Simulation summary

r2SCAN meta-GGA predicts that Cs₂CdSnI₆ [Fm-3m] has a volume per atom of 45 Å3/atom.

SCAN predicts that cubic magnesium germanide has a volume per atom of 21 Å3/atom.

DFT (PBEsol) gives ScAlN2 [P3m1] (-1.5% uniaxial strain along [11-20]) a volume per atom of 12 Å3/atom.

HSE06 hybrid DFT predicts that In₂GaAlAs₄ [Pm] has a volume per atom of 26 Å3/atom.

HSEsol gives Pt₈NiPd [P4/m] (-0.8% biaxial strain in the (001) plane) (remark: doubtful) a volume per atom of 14 Å3/atom.

r2SCAN meta-GGA gives KAgC₂ [P4/mmm] (-1.5% biaxial strain in the (110) plane) a volume per atom of 23 Å3/atom.

PET-OMAD-S (machine-learned potential) predicts that ordered ZnSe₀.₂Te₀.₈ [I-4] has a volume per atom of 27 Å3/atom.

r2SCAN meta-GGA predicts that Cs₂TeBr₄I₂ [C2/m] has a volume per atom of 41 Å3/atom.

DFT (PBEsol) gives In₃AlN₂As₂ [C2] a volume per atom of 19 Å3/atom.

PET-OMAD-S (machine-learned potential) gives NbIrCo [P6₃/mmc] (at 4 GPa) a volume per atom of 13 Å3/atom.

HSE06 hybrid DFT gives TaNbCo4Al6 [I4/mmm] (+0.5% biaxial strain in the (100) plane) a volume per atom of 13 Å3/atom.

GAM predicts that ScPdCoIn [F-43m] has a volume per atom of 17 Å3/atom.

PET-OMAD-S (machine-learned potential) gives ordered In₀.₅Al₀.₅Sb [P-4m2] a volume per atom of 32 Å3/atom.

PBEsol+D3 gives LuOI (lutetium oxyiodide) [P4/nmm] a volume per atom of 21 Å3/atom. Measurements on it find a volume of 22.80 Å³/atom (293 K, diffraction).

MACE-MPA-0 (machine-learned potential) predicts that Pd₄InGaAl₄ [C2/m] (at 9 GPa) has a volume per atom of 16 Å3/atom.

r2SCAN meta-GGA gives SnGe₃S₂Se₂ [R3m] (at 1.5 GPa) a volume per atom of 22 Å3/atom.

r2SCAN+D3(BJ) predicts that CoAsO₄ [C2/m] (-2.4% biaxial strain in the (100) plane) has a volume per atom of 10 Å3/atom.

optB86b-vdW gives Ga₄N₃As [P3m1] a volume per atom of 14 Å3/atom.

DFT-LDA predicts that beta-MoB [Cmcm] (+1% biaxial strain in the (010) plane) has a volume per atom of 10 Å3/atom. In the lab, unstrained MoB (I41/amd) shows a volume of 10.23 Å³/atom (diffraction).

HSE06 hybrid DFT gives white tin (tin) (+1% uniaxial strain along [001]) a volume per atom of 27 Å3/atom. When unstrained Sn (I41/amd) is measured, the volume is 27.05 Å³/atom (diffraction).

DFT (PBEsol) gives Cd₂Mg₂S₃Se [R3m] a volume per atom of 24 Å3/atom.

SOGGA11 predicts that Ba₂SrRuO₆ [I4/m] (-0.5% biaxial strain in the (001) plane) (remark: not the ground state) has a volume per atom of 16 Å3/atom.

SevenNet-0 (machine-learned potential) predicts that Mg2Zn2SSe3 [P3m1] (+2% uniaxial strain along [11-20]) has a volume per atom of 25 Å3/atom.

r2SCAN meta-GGA gives Ir₂Si [Fm-3m] a volume per atom of 15 Å3/atom.